DFT results

Q: What does GW (G₀W₀@PBE) give for ruthenium monosilicide in F-43m, No. 216?
A: The calculated direct gap Eg,dir is 0.660 eV.
As measured, RuSi (P213) has a band gap of 0.26 eV (electrical transport).

Q: What does r2SCAN give for lead calcium titanium oxide (PbCaTi2O6) in I-42m, No. 121 (fixed PbCaHf2O6 cell)?
A: The calculated direct gap Eg,dir is 2.202 eV.